Computed values

r²SCAN+rVV10 predicts that PbGe2SeTe2 (P3m1, trigonal) has a cell parameter a of 4.218 Å, a lattice constant c of 10.88 Å, a mass density of 6.801 g cm⁻³ and a ⟨dNN⟩ of 2.861 Å.
r²SCAN+D3(BJ) gives ScSb2Se2S2Br (C2/m, monoclinic) (-2% uniaxial strain parallel to [010]) a cell parameter a of 12.67 Å, a length of lattice vector b of 3.728 Å, a lattice constant c of 9.530 Å, a mass density of 4.918 g cm⁻³, a ⟨dNN⟩ of 2.682 Å and a shortest bond length from Se to its first coordination sphere of 2.663 Å.
HSE gives AgPS (Pnma, orthorhombic) (at p = 3 GPa) a cell parameter a of 11.88 Å, a length of lattice vector b of 3.469 Å, a lattice constant c of 5.834 Å, a mass density of 4.721 g cm⁻³, a ⟨dNN⟩ of 2.172 Å and a shortest bond length from Ag to its first coordination sphere of 2.402 Å.
r²SCAN gives CdMgSSe (P-4m2) a cell parameter a of 4.187 Å, a lattice constant c of 11.72 Å, a mass density of 4.004 g cm⁻³ and a ⟨dNN⟩ of 2.525 Å.
r²SCAN predicts that BaCaGa4O8 (Imm2, orthorhombic) (at p = 15 GPa) has a cell parameter a of 7.852 Å, a length of lattice vector b of 8.890 Å, a lattice constant c of 4.951 Å, a mass density of 5.614 g cm⁻³, a ⟨dNN⟩ of 1.901 Å and a shortest bond length from Ba to its first coordination sphere of 2.645 Å. Experimentally, BaCaGa4O8 (Imm2) has a = 8.254, b = 9.208, c = 5.161 Å (293 K, diffraction, on the paper's own axes).
r²SCAN gives BaSrMgAs2 (Cmc21, orthorhombic) (at p = 2 GPa) a cell parameter a of 4.498 Å, a length of lattice vector b of 17.37 Å, a lattice constant c of 7.471 Å, a mass density of 4.542 g cm⁻³, a ⟨dNN⟩ of 2.868 Å and a shortest bond length from Sr to its first coordination sphere of 3.030 Å.
r²SCAN predicts that stannite Cu2CdSnSe4 (I-42m) (+3% uniaxial strain along [001]) has a cell parameter a of 5.785 Å, a lattice constant c of 11.81 Å, a mass density of 5.662 g cm⁻³, a ⟨dNN⟩ of 2.477 Å, a shortest bond length from Cd to its first coordination sphere of 2.662 Å and a longest Cd bond length in the first coordination shell of 2.662 Å. When unstrained Cu2CdSnSe4 (I-42m) is measured, a = 5.834, c = 11.404 Å (experimental column). When unstrained Cu2CdSnSe4 (tetragonal, I-42m) is measured, the density is 5.78 g/cm³ (calculated from X-ray cell).
r²SCAN gives GeGa2O4 (Ama2, orthorhombic) a cell parameter a of 8.285 Å, a length of lattice vector b of 9.780 Å, a lattice constant c of 5.077 Å, a mass density of 4.457 g cm⁻³, a ⟨dNN⟩ of 1.835 Å and a shortest bond length from Ga to its first coordination sphere of 1.781 Å.
r²SCAN predicts that TiIrCoAl (F-43m, cubic) (at p = 8 GPa) has a cell parameter a of 5.921 Å, a mass density of 10.43 g cm⁻³, a ⟨dNN⟩ of 2.564 Å, a shortest bond length from Ti to its first coordination sphere of 2.564 Å, a longest Ti bond length in the first coordination shell of 2.564 Å and a relative volume change of -3.498 %.
GGA-PBEsol predicts that Co8B3C (P422, tetragonal) has a cell parameter a of 4.863 Å, a lattice constant c of 4.218 Å, a mass density of 8.589 g cm⁻³ and a ⟨dNN⟩ of 2.078 Å.
r²SCAN gives YScCu2O2Se2 (P4mm, tetragonal) a cell parameter a of 3.777 Å, a lattice constant c of 8.739 Å, a mass density of 6.005 g cm⁻³ and a ⟨dNN⟩ of 2.311 Å.
r²SCAN gives Ti3Ag (Pm-3n, cubic) a cell parameter a of 5.115 Å, a mass density of 6.239 g cm⁻³, a ⟨dNN⟩ of 2.633 Å, a shortest bond length from Ti to its first coordination sphere of 2.558 Å and a longest Ti bond length in the first coordination shell of 3.132 Å.
r²SCAN+D3(BJ) gives LuBrI2 (P21/m, monoclinic) ((010) biaxial strain, ε = +1.5%) a cell parameter a of 8.328 Å, a length of lattice vector b of 3.905 Å, a lattice constant c of 9.958 Å, a mass density of 5.580 g cm⁻³, a ⟨dNN⟩ of 2.935 Å and a shortest bond length from I to its first coordination sphere of 2.994 Å.
r²SCAN predicts that LaAgCuZn3 (Amm2, orthorhombic) has a cell parameter a of 4.337 Å, a length of lattice vector b of 5.370 Å, a lattice constant c of 9.300 Å, a mass density of 7.766 g cm⁻³, a ⟨dNN⟩ of 2.704 Å and an average nearest-neighbor distance around La (CN = 18) of 3.334 Å.
r²SCAN predicts that Sc2In2S (R-3m, rhombohedral) (-0.5% uniaxial strain parallel to [11-20]) has a cell parameter a of 3.529 Å, a lattice constant c of 31.45 Å, a mass density of 5.180 g cm⁻³, a ⟨dNN⟩ of 2.644 Å, a shortest bond length from Sc to its first coordination sphere of 2.527 Å and a longest Sc bond length in the first coordination shell of 2.530 Å.
r²SCAN+D3(BJ) gives WSeTe (Pm, monoclinic) a cell parameter a of 5.895 Å, a length of lattice vector b of 3.413 Å, a lattice constant c of 7.202 Å, a mass density of 9.204 g cm⁻³, a ⟨dNN⟩ of 2.592 Å and an average nearest-neighbor distance around Se (CN = 3) of 2.535 Å.
r²SCAN gives TaNbC (P31m, trigonal) a cell parameter a of 5.417 Å, a lattice constant c of 4.928 Å, a mass density of 11.37 g cm⁻³ and a ⟨dNN⟩ of 2.181 Å.
r²SCAN predicts that In2Al3PAs4 (I-4m2, tetragonal) (at p = 8 GPa) has a cell parameter a of 3.981 Å, a lattice constant c of 28.10 Å, a mass density of 4.783 g cm⁻³, a ⟨dNN⟩ of 2.405 Å, a shortest bond length from In to its first coordination sphere of 2.536 Å and a longest In bond length in the first coordination shell of 2.538 Å.
r²SCAN predicts that K2NaSb (F-43m, cubic) has a cell parameter a of 8.092 Å, a mass density of 2.795 g cm⁻³ and a ⟨dNN⟩ of 3.504 Å.
r²SCAN gives aluminum niobate (AlNbO4) (F-43m, cubic) (at p = 2 GPa) a cell parameter a of 8.220 Å, a mass density of 2.199 g cm⁻³, a ⟨dNN⟩ of 1.748 Å, a shortest bond length from Al to its first coordination sphere of 1.732 Å, a longest Al bond length in the first coordination shell of 1.732 Å and a relative volume change of -1.920 %.
HSE predicts that Al4NPAs2 (P-42m, tetragonal) ((001) biaxial strain, ε = -2%) has a cell parameter a of 5.171 Å, a lattice constant c of 5.382 Å, a mass density of 3.494 g cm⁻³, a ⟨dNN⟩ of 2.134 Å, a shortest bond length from N to its first coordination sphere of 1.987 Å and a longest N bond length in the first coordination shell of 1.987 Å.
HSE predicts that Pb5S2Se2Te (R3m) has a cell parameter a of 4.352 Å, a lattice constant c of 53.35 Å, a mass density of 7.887 g cm⁻³, a ⟨dNN⟩ of 3.054 Å, a shortest bond length from Te to its first coordination sphere of 3.212 Å and a longest Te bond length in the first coordination shell of 3.219 Å.
r²SCAN gives AlBAsSb (Pmm2, orthorhombic) ((001) biaxial strain, ε = +1%) a cell parameter a of 3.848 Å, a length of lattice vector b of 3.898 Å, a lattice constant c of 5.631 Å, a mass density of 4.610 g cm⁻³, a ⟨dNN⟩ of 2.311 Å and a shortest bond length from As to its first coordination sphere of 2.240 Å.
r²SCAN gives Au4AgSn3 (Pmm2, orthorhombic) (+1% uniaxial strain parallel to [001]) a cell parameter a of 4.289 Å, a length of lattice vector b of 5.646 Å, a lattice constant c of 7.349 Å, a mass density of 11.68 g cm⁻³, a ⟨dNN⟩ of 2.810 Å and a shortest bond length from Ag to its first coordination sphere of 2.830 Å.
r²SCAN predicts that rutile germania ((110) biaxial strain, ε = -1.5%) has a cell parameter a of 4.389 Å, a lattice constant c of 2.827 Å, a mass density of 6.381 g cm⁻³, a ⟨dNN⟩ of 1.860 Å, a shortest bond length from Ge to its first coordination sphere of 1.852 Å and a longest Ge bond length in the first coordination shell of 1.915 Å. In the lab, unstrained GeO2 (argutite (tetragonal), P42/mnm) shows a = 4.395, c = 2.852 Å. In the lab, unstrained GeO2 (α, tetragonal, P42/mnm) shows a density of 6.239 g/cm³ (293 K).
r²SCAN predicts that InAl2N3 (P3m1, trigonal) (at p = 1.5 GPa) has a cell parameter a of 3.217 Å, a lattice constant c of 8.005 Å, a mass density of 4.878 g cm⁻³, a ⟨dNN⟩ of 1.913 Å, a shortest bond length from Al to its first coordination sphere of 1.848 Å and a longest Al bond length in the first coordination shell of 1.952 Å.
GGA-PBEsol gives BaAg2Br8 (I422, tetragonal) (-1% uniaxial strain parallel to [110]) a cell parameter a of 7.587 Å, a lattice constant c of 11.85 Å, a mass density of 4.831 g cm⁻³, a ⟨dNN⟩ of 2.575 Å, a shortest bond length from Ag to its first coordination sphere of 2.507 Å and a longest Ag bond length in the first coordination shell of 2.514 Å.
r²SCAN predicts that Ir2InGa (P4/mmm) has a cell parameter a of 2.995 Å, a lattice constant c of 6.820 Å, a mass density of 15.44 g cm⁻³ and a ⟨dNN⟩ of 2.664 Å.
GGA-PBEsol gives Hf6Nb2CrIn3 (Cmmm, orthorhombic) a cell parameter a of 4.846 Å, a length of lattice vector b of 14.52 Å, a lattice constant c of 6.723 Å, a mass density of 11.60 g cm⁻³ and a ⟨dNN⟩ of 2.873 Å.
HSE gives BaCuBSe3 (C2/m) (at 2 GPa) a cell parameter a of 11.70 Å, a length of lattice vector b of 6.831 Å, a lattice constant c of 7.985 Å, a mass density of 5.229 g cm⁻³, a ⟨dNN⟩ of 2.223 Å and a shortest bond length from Ba to its first coordination sphere of 3.274 Å.
r²SCAN gives AlGeO3 (P-31m, trigonal) (at p = 10 GPa) a cell parameter a of 4.749 Å, a lattice constant c of 5.614 Å, a mass density of 4.471 g cm⁻³, a ⟨dNN⟩ of 1.786 Å and a relative volume change of -5.940 %.
HSE predicts that InMnGaF6 (P312, trigonal) has a cell parameter a of 5.463 Å, a mass density of 3.806 g cm⁻³ and a longest F bond length in the first coordination shell of 2.130 Å.